At the MACE-MPA-0 (machine-learned potential) level, CaNb$_2$O$_6$ [C2/m, #12] (+0.5% equibiaxial strain in (001)) shows a V/N of 14.5 Å3/atom. Experimentally, unstrained CaNb2O6 (Pbcn) has a volume of 12.41 Å³/atom (diffraction). According to BEEF-vdW, FeTl$_3$ [P4$_2$/mnm, #136] has a V/N of 26.8 Å3/atom. At the vdW-DF2 level, KInC2O6 [R-3] shows a V/N of 13.8 Å3/atom. At the DFT-PBEsol level, CdSe$_2$Te$_2$Zn$_3$ [P3m1, #156] shows a V/N of 26.5 Å3/atom. At the DFT-PBEsol level, AuIn$_2$Ir [Pmmm, #47] shows a V/N of 17.9 Å3/atom. According to DFT-HSE06, AsBiK$_2$Mg$_2$ [P4mm, #99] has a V/N of 30.2 Å3/atom. At the DFT-PBEsol level, MgS [P3m1, #156] shows a V/N of 22.6 Å3/atom. As measured, MgS (Fm-3m) has a volume of 17.61 Å³/atom (diffraction). According to DFT-PBEsol, AlGaN$_5$Sc$_3$ [R3m, #160] (+3% uniaxial strain parallel to [0001]) has a V/N of 13.1 Å3/atom. According to vdW-DF3-opt2, CaCoIrSi$_2$ [I$\bar{4}$m2, #119] has a V/N of 15.8 Å3/atom. At the OFR2 level, Ti6Nb3NiPd2 [Cmmm] shows a V/N of 15.8 Å3/atom. According to r²SCAN+SOC, Al$_3$SnTa$_2$ [Fmmm, #69] has a V/N of 21.7 Å3/atom. At the rev-vdW-DF2 level, O$_2$PbS$_2$SrZn$_2$ [P3m1, #156] shows a V/N of 19.9 Å3/atom. At the AM05 level, SrRhGa [P4/nmm] (-0.75% biaxial strain in the (001) plane) shows a V/N of 23.3 Å3/atom. According to DFT-r2SCAN, Sr2SeTe [R-3m] has a V/N of 34.2 Å3/atom. At the Hartree-Fock level, Ga2S2Se [Cc] shows a V/N of 25.7 Å3/atom. At the DFT-r2SCAN level, AlAs$_3$Ga$_4$N$_2$ [R3m, #160] (+0.5% equibiaxial strain in (0001)) shows a V/N of 18.0 Å3/atom.